Hg4Te3Se (I-42m) by r²SCAN+rVV10 → E_form -0.2 eV atom⁻¹
silver tetracyanoaurate (P2/c, no. 13) by r²SCAN → E_form 0.6 eV atom⁻¹
manganese tetraboride (Pnnm, no. 58) by r²SCAN → E_form -0.2 eV atom⁻¹
AlTaO4 (Pbcn) by r²SCAN+rVV10 → E_form -3.3 eV atom⁻¹
Zr3Al2 (P42/mnm, no. 136) by r²SCAN+rVV10 → E_form -0.4 eV atom⁻¹; vs expt.: formation enthalpy = -245 kJ/mol (tetragonal Al2Zr3 type (tP20), 298 K, solution calorimetry in liquid Al)
Dy3CuSnSe7 (P63, no. 173) by r²SCAN+rVV10 → E_form -1.5 eV atom⁻¹
Lu2MoO6 (C2/c, no. 15) by HSE → E_form -3.0 eV atom⁻¹
HfVO4 (P2/c, no. 13) by r²SCAN+U → E_form -3.2 eV atom⁻¹
PbCu2O2 (C2/c) by r²SCAN+rVV10 → E_form -0.8 eV atom⁻¹
Y3PtGe2 (Pnma, no. 62) by r²SCAN → E_form -1.1 eV atom⁻¹
Y3Au2Ga3 (Cmcm, no. 63) by r²SCAN → E_form -0.9 eV atom⁻¹
SrFeTeO6 (C2, no. 5) by HSE → E_form -1.6 eV atom⁻¹
Cs2SrI4 (I4/mmm, no. 139) by r²SCAN → E_form -1.8 eV atom⁻¹
MnRh36Sn23 (R3), no spin by r²SCAN → E_form -0.3 eV atom⁻¹
sodium thallide (Fd-3m, no. 227) by r²SCAN → E_form -0.2 eV atom⁻¹; vs expt.: formation enthalpy = -0.195 eV/atom (B32)
Hg3ZnSe4 (I-42m, no. 121) by r²SCAN → E_form -0.4 eV atom⁻¹